Simulation summary

Crystal	Space group	System	Theory	Remark	Result	experiment
monoclinic ordered Sc0.5In0.5N	C2/c	neutral native nitrogen interstitial (N_i), 32-atom cell	r2SCAN	-	maximum host-atom displacement 0.642 angstrom	-
cubic LaIrGe(001) surface	P213	9.7 Å film	HSE06	-	electron work function 3.47 eV	-
monoclinic ordered Cd0.6Hg0.4Te	Cm	neutral native cadmium interstitial (Cd_i), 30-atom cell, from the pure elements	r2SCAN	-	formation enthalpy 0.65 eV	-
CrRu2	C2/m	(001) surface, 6.0 Å film	PBEsol+DMFT	-	largest persistent d-electron local moment in the paramagnet 1.811 μB; max. instantaneous d moment 2.743 μB; quasi-particle mass in units of the bare band mass 2.504	-
monoclinic RbHS	P21/m	neutral missing rubidium atom (v_Rb), 36-atom cell	HSE06	-	calculated largest gap near EF 4.325 eV; calculated energy of the lowest unoccupied state relative to the highest occupied state 0.000 eV	-
Ge9S9AsSe8	-	sheet, far pair	r2SCAN	doubtful: the cells may differ in a second way, such as a distortion that only some of them made, so their differences needn't come from the stated change	energy change ΔE on forming the pair from isolated defects -1.252 eV	-
orthorhombic MgSc2In	Pmmm	neutral missing scandium atom (v_Sc), 32-atom cell, from the pure elements	r2SCAN	-	formation enthalpy 1.75 eV	-
tetragonal Ba3Ni2O6	I4/mmm	cadmium incorporated on the nickel sublattice (Cd_Ni), 1 in 8	PBEsol	doubtful	average DOS within approximately ±0.4 eV of the Fermi level 0.580 states/eV per atom; near-EF spin polarization -7.30 %; total magnetization of the cell 3.381 μB; highest spin magnetic moment among all atomic sites 0.967 μB	-
rhombohedral SrAgIn2(11-20) surface	R-3m	7.0 Å film	PBEsol	-	calculated VBM–CBM gap 0.00 eV	-
tetragonal AgCu5P	P4/mmm	neutral copper-on-phosphorus antisite (Cu_P), 28-atom cell, from the pure elements	HSE06	doubtful: it includes the strain energy of another functional's geometry	formation enthalpy 1.44 eV	-
Hf3P	Cmcm	-	PET-MAD-S 1.6 (machine-learned potential)	-	softest optical mode frequency at q = 0 (negative if unstable) 87.23 cm-1	-
YScIr	Pnma	(010) surface, 12.7 Å film	PBEsol	-	average DOS within approximately ±0.2 eV of the Fermi level 1.017 states/eV per atom	-
Ni3Cu4	I4/mmm	neutral Ni vacancy (next to 4 Cu and 8 Ni), 35-atom cell	r2SCAN+rVV10	-	average DOS within approximately ±0.4 eV of the Fermi level 0.786 states/eV per atom; highest spin magnetic moment among all atomic sites 0.669 μB	-
trigonal PdAuSnBi	P3m1	-	PET-MAD-S 1.6 (machine-learned potential)	without LO-TO splitting	ω_max(Γ) 174 cm-1	-
orthorhombic SrSeO4	Cmcm	-	HSE06	-	cell volume per atom 16.0 A^3/atom	SrSeO4 (P21/c): volume 14.52 Å³/atom (diffraction)
cubic MnPd2In(110) surface	Fm-3m	4.5 Å film	r2SCAN	doubtful	average DOS within approximately ±0.2 eV of the Fermi level 0.513 states/eV per atom	-
MgLa2	Cmcm	(001) surface, 11.4 Å film	r2SCAN+SOC	doubtful: it includes the strain energy of another functional's geometry	surface formation energy 0.79 J/m2	-
hexagonal UFeGa	P-62m	-	PBEsol+SOC	-	net magnetization 0.09 Bohr magnetons per atom	-
BaYF5	C2/c	Se substituting for F (2-fold site), 1 in 20	BLYP	-	total magnetization of the cell 1 μB; highest spin magnetic moment among all atomic sites 0.775 μB	-
rhombohedral Ti8C5	R-3m	zirconium incorporated on the titanium sublattice (Zr_Ti) (4-fold site), 12.5% Zr	mTASK	-	average DOS within approximately ±0.4 eV of the Fermi level 0.416 states/eV per atom	-
orthorhombic Zr3GeO(110) surface	Cmcm	13.4 Å film	vdW-DF2	-	calculated VBM–CBM gap 0.00 eV	-
rhombohedral PtAu8Ag6(0001) surface	R-3	11.6 Å film	r2SCAN	-	average nearest-neighbour interatomic distance 2.740 angstrom; slab thickness between the outermost nuclei 9.881 angstrom; minimum interatomic distance 2.706 angstrom	-
monoclinic CaMnCl6	C2	freestanding sheet, 2 layers	LDA	-	net magnetization 0.38 Bohr magnetons per atom	-
wurtzite-stannite Cu2HgGeS4	-	tellurium incorporated on the sulfur sublattice (Te_S) (site 2 of 3), 1 in 16	HSE06	-	calculated largest gap near EF 1.050 eV; calculated energy of the lowest unoccupied state relative to the highest occupied state 1.050 eV	undoped Cu2HgGeS4 (high-temperature orthorhombic, Pmn21): band gap 1.6 eV